Within r²SCAN, Ba2Ag2S2Se (C2/m) is found to have a calculated smallest direct gap of 1.525 eV. Within r²SCAN, lanthanum aluminium oxide (P6₃/mmc) is found to have an average volume per atom of 14 Å^3/atom. When LaAlO3 (Pm-3m) is measured, the volume is 11.11 Å³/atom (diffraction). Au1 Ba2 P1 (R3m) was studied in HSE06, where its calculated smallest direct gap equals 1.285 eV. RbLiZnSe2 (I-4m2) was studied in SevenNet-0 (machine-learned potential), where its modulus of rigidity (Hill average) equals 10.24 GPa, its VRH Young's modulus equals 26.44 GPa, its single-crystal elastic constant C11 equals 48.68 GPa, its single-crystal elastic constant C12 equals 10.98 GPa, its single-crystal elastic constant C13 equals 11.54 GPa and its single-crystal elastic constant C33 equals 29.21 GPa. Within MACE-MPA-0 (machine-learned potential), Au3 Ca6 Pd2 Sb1 (Immm) is found to have a K_0 of 46 GPa. CaYLiS3 (C2/m) was studied in GGA-PBEsol (remark: doubtful), where its harmonic mean of the directional hole effective masses equals 0.637 m_e. Within r²SCAN+D3(BJ), Ca1 O7 Si2 Sn1 (C2) is found to have a CBM effective mass of 0.46 m_e. ScAgGa (P-6m2) was studied in mBEEF, where its average volume per atom equals 19 Å^3/atom. Within GGA-PBEsol, Ca1 F6 Ni1 (R3̄) is found to have a calculated bandgap of 1.6 eV. C2 I1 K1 N2 (C2/m) was studied in LDA, where its calculated bandgap equals 3.8 eV. Ge1 Hf1 O7 Si1 Sn1 (P1) (uniaxially strained by -2.4% along [001]) was studied in rev-vdW-DF2, where its strain energy equals 2.275 meV/atom and its uniaxial stress σ (positive in tension) equals -2.179 GPa. As4 Ga7 P3 (R3m) was studied in r²SCAN, where its CBM effective mass equals 0.18 m_e. Ge2 Ti2 V1 Zr1 (P4̄m2) was studied in LDA, where its formation energy per atom equals -0.5 eV/atom. H2 Lu2 Se1 Te1 (P6̄m2) ((1+1) SL) was studied in r²SCAN, where its CBM effective mass equals 0.24 m_e. Within HSE06, Ag2 Ga2 S3 Te1 (C2) (-1.5% (010) biaxial strain) is found to have a longest Ag–neighbour distance in the first coordination sphere of 2.773 Å and an out-of-plane strain ε_⊥ for the (010) orientation of 1.938 %. Within r²SCAN, SrHfO3 (C2/m) is found to have a static k value of 12. In experiments on SrHfO3 (orthorhombic perovskite, Pnma), the static permittivity is 26.2 (300 K, parallel-plate capacitance).